* lead (space group Fm-3m, cubic): DFT-PBEsol cell parameter a 4.947 Å, ρ_calc 11.37 g/cm³, mean distance to the closest neighbouring atom 3.498 Å, average bond length from Pb to its 12 closest atoms 3.498 Å; vs measured: a = 4.95 Å (polycrystal, 298 K, X-ray powder diffraction), density 11.34 g/cm³ (at STP)
* ordered Ge0.1Si0.9 (space group Cm, monoclinic): DFT (r2SCAN) cell parameter a 12.80 Å, lattice parameter b 3.862 Å, unit-cell edge length c 9.455 Å
* ordered In0.5Al0.5As (space group P-3m1, trigonal), Sn_As, x_Sn = 25%: DFT (r2SCAN) cell parameter a 3.851 Å, unit-cell edge length c 6.946 Å, average distance from the impurity site to the 6 nearest atoms 3.117 Å, relative change in mean atomic volume 7.696 %
* ordered CdS0.5Se0.5 (space group R-3m, rhombohedral): DFT-PBE cell parameter a 3.973 Å, unit-cell edge length c 19.51 Å, ρ_calc 6.275 g/cm³, mean distance to the closest neighbouring atom 2.794 Å, minimum nearest-neighbour distance 2.776 Å
* ordered Hf0.5Ti0.5N (space group Pmmn, orthorhombic), Ge_Ti, 1-in-8 replacement: DFT (r2SCAN) cell parameter a 3.131 Å, lattice parameter b 4.415 Å, unit-cell edge length c 6.227 Å, average distance from the impurity site to the 6 nearest atoms 2.218 Å, relative change in mean atomic volume 1.252 %
* In2AlAsSb2 (space group P3m1), Cd substituting for In (next to 1 As and 3 Sb), 1 in 8: DFT-PBE cell parameter a 4.461 Å, unit-cell edge length c 11.11 Å, average distance from the impurity site to the 4 nearest atoms 2.764 Å, relative change in mean atomic volume -0.537 %
* Ag3Zn (space group Pm-3m, cubic): DFT-PBEsol cell parameter a 3.999 Å
* MgAg2Al (space group Fm-3m, cubic), Pd_Ag, 1-in-16 replacement: DFT-PBE cell parameter a 6.504 Å, average distance from the impurity site to the 8 nearest atoms 2.749 Å, relative change in mean atomic volume -0.715 %
* B33 ZrNi (space group Cmcm, orthorhombic), Mn_Ni, x_Mn = 12.5%: DFT-PBEsol cell parameter a 3.246 Å, lattice parameter b 9.802 Å, unit-cell edge length c 4.048 Å, average distance from the impurity site to the 9 nearest atoms 2.652 Å, relative change in mean atomic volume -0.375 %
* face-centered cubic platinum, Mn_Pt, 1-in-27 replacement: DFT-PBEsol cell parameter a 3.910 Å, average distance from the impurity site to the 12 nearest atoms 2.734 Å, relative change in mean atomic volume -0.468 %
* fluorite-type CoSi2 (space group Fm-3m): DFT-PBEsol cell parameter a 5.312 Å, ρ_calc 5.102 g/cm³, mean distance to the closest neighbouring atom 2.300 Å, minimum nearest-neighbour distance 2.300 Å; vs measured: a = 5.364 Å (cubic), density 4.9 g/cm³ (cubic, 298 K)
* Cs2Al2As2O7 (space group Imm2, orthorhombic): DFT (r2SCAN) cell parameter a 5.490 Å, lattice parameter b 10.04 Å, unit-cell edge length c 8.909 Å, ρ_calc 3.932 g/cm³, mean distance to the closest neighbouring atom 1.967 Å, average bond length from Cs to its 5 closest atoms 3.179 Å
* MgFeO2 (space group R-3m): DFT-PBE cell parameter a 2.986 Å, unit-cell edge length c 15.14 Å
* ordered Ge0.6Si0.4 (space group R-3m, rhombohedral): DFT-PBEsol cell parameter a 3.947 Å, unit-cell edge length c 48.35 Å
* ordered W0.5Mo0.5Ge0.5Si1.5 (space group Cm, monoclinic), Ga_Ge, x_Ga = 16.7%: DFT (r2SCAN) cell parameter a 8.551 Å, lattice parameter b 3.234 Å, unit-cell edge length c 6.469 Å, average distance from the impurity site to the 10 nearest atoms 2.658 Å, relative change in mean atomic volume -0.024 %
* LaAl2Ge2 (space group P-3m1, trigonal), biaxially strained by -1.5% in the (0001) plane: DFT-PBEsol cell parameter a 4.210 Å, unit-cell edge length c 7.044 Å; vs measured: unstrained LaAl2Ge2 (P-3m1): a = 4.297, c = 7.013 Å (diffraction)